Computed values

SnSi6C7 [R3m], biaxially strained by +2% in the (0001) plane
functional: DFT-LDA
calculated smallest direct gap: 2.483 eV

cesium scandium double molybdate [P-3m1], under uniaxial strain of -1% in the [1-100] direction
functional: DFT (r2SCAN)
calculated smallest direct gap: 4.127 eV

ordered AlP0.4As0.6 [R3m]
functional: r2SCAN+rVV10
calculated smallest direct gap: 2.543 eV

arsenic(V) fluoride [I4/m], biaxially strained by +0.8% in the (001) plane
functional: PBE+D3
remark: doubtful: it relaxed to a cell whose proportions differ from the given one's by over 8%
calculated smallest direct gap: 3.256 eV

KBe2BO3F2 [R32], 5 GPa
functional: HSE06@PBE
calculated smallest direct gap: 9.287 eV
experiment: KBe2BO3F2 (R32) at ambient pressure: optical gap 8.43 eV (UV absorption edge)

zirconium orthogermanate [P-4m2]
functional: GW (G₀W₀@LDA)
calculated smallest direct gap: 2.546 eV

rock-salt silver(I) bromide [Fm-3m], (111) biaxial strain, ε∥ = +1%, ε⊥ = 0
functional: GW (G₀W₀@LDA)
calculated smallest direct gap: 3.820 eV
experiment: unstrained AgBr (phase not stated): smallest direct gap 4.44 eV (4.2 K, exciton peak plus binding energy, optical absorption)

scandium orthotantalate [P-1]
functional: HSEsol
calculated smallest direct gap: 5.001 eV

YSc2Ga2N5 [R3m], on the lattice of YSc2In2N5
functional: HSEsol
calculated smallest direct gap: 2.665 eV

NaNbSe2 [P63/mmc]
functional: HSE06@PBE
calculated smallest direct gap: 1.596 eV

ordered Si0.5Sn0.5O2 [P-4m2]
functional: GW (G₀W₀@PBE)
calculated smallest direct gap: 3.277 eV

CsRbPb2I6 [P4/mmm]
functional: mBJ
calculated smallest direct gap: 1.789 eV

lead zirconate titanate 50/50 [P4mm]
functional: DFT (PBEsol)
calculated smallest direct gap: 2.412 eV

ordered WS1.5Se0.5 [P3m1]
functional: LAK
calculated smallest direct gap: 1.601 eV

Na2In2GeS6 [Cc]
functional: HSE06@PBE
calculated smallest direct gap: 3.250 eV
experiment: band gap 3.17 eV (powder, 298 K, UV-vis diffuse reflectance)

Mg3ZnGe2Si2N8 [P1]
functional: HSE06@PBE
calculated smallest direct gap: 4.779 eV

ordered InAs0.5P0.5 [P3m1], biaxially strained by +1% in the (0001) plane
functional: DFT (PBEsol)
remark: doubtful: the gap is so narrow that the bands may be crossed or inverted
calculated smallest direct gap: 0.029 eV

TiSi3C4 [P3m1]
functional: revPBE
calculated smallest direct gap: 1.131 eV

zinc silicon nitride [P21/c]
functional: hybrid DFT (HSE06)
calculated smallest direct gap: 4.590 eV

Ga5AlN6 [P3m1], biaxially strained by -1.2% in the (0001) plane
functional: HSE06@PBE
calculated smallest direct gap: 3.542 eV

B-Ta2O5 [C2/c]
functional: DFT (PBEsol)
calculated smallest direct gap: 3.287 eV
experiment: Ta2O5 (Amm2): band gap 4.0 eV (powder, diffuse reflectance)

rubidium auride [Pm-3m]
functional: hybrid DFT (HSE06)
calculated smallest direct gap: 2.066 eV

GeZr3O8 [Pmmm], constrained to the HfZr3O8 lattice
functional: PBE0
calculated smallest direct gap: 3.111 eV

barium titanium oxide [I4/m], biaxially strained by +2% in the (001) plane
functional: GLLB-SC
calculated smallest direct gap: 5.017 eV
experiment: unstrained BaTiO3 (tetragonal, P4mm): smallest direct gap 3.05 eV (single crystal, 298 K, from k^2 extrapolation, optical absorption edge)

NaNbS2 [P63/mmc], biaxially strained by -2.25% in the (0001) plane
functional: GW (G₀W₀@PBE)
calculated smallest direct gap: 1.815 eV

wurtzite AlN [P63mc], -0.75% uniaxial strain along [11-20]
functional: GW (G₀W₀@PBE)
calculated smallest direct gap: 5.559 eV
experiment: unstrained AlN (wurtzite, P63mc): band gap 6.2 eV (300 K, direct)

RbAgCl2 [P-3m1]
functional: HSE06+D3(BJ)
calculated smallest direct gap: 4.184 eV

HfSnSi2O8 [I-4m2]
functional: DFT (r2SCAN)
calculated smallest direct gap: 3.568 eV

ordered In2S1.5Te1.5 [Cm]
functional: RPBE+D3
remark: doubtful: the gap is so narrow that the bands may be crossed or inverted
calculated smallest direct gap: 0.253 eV

TiO2 [P42/nmc], on the lattice of ZrO2
functional: WC
calculated smallest direct gap: 2.017 eV
experiment: unstrained TiO2 (anatase, I41/amd): smallest direct gap 3.5 eV

PtSe [P42/mmc]
functional: HSEsol
calculated smallest direct gap: 1.156 eV

ordered AlAs0.5Sb0.5 [P-4m2], under uniaxial strain of -1% in the [110] direction
functional: GLLB-SC
calculated smallest direct gap: 1.441 eV